Simulation summary

crystal & space group & system & method & volume per atom [A^3/atom] & experimental value \\
\hline
C$_4$N$_5$S$_3$ & P$\bar{1}$, no. 2 & at 4 GPa & r²SCAN+D3(BJ) & 11.7 & C4N5S3 (P-1) at ambient pressure: volume = 13.91 Å³/atom (293 K, diffraction) \\
LaAgBiF & P4/nmm, no. 129 & - & PET-MAD-S 1.6 (machine-learned potential) & 22.2 & - \\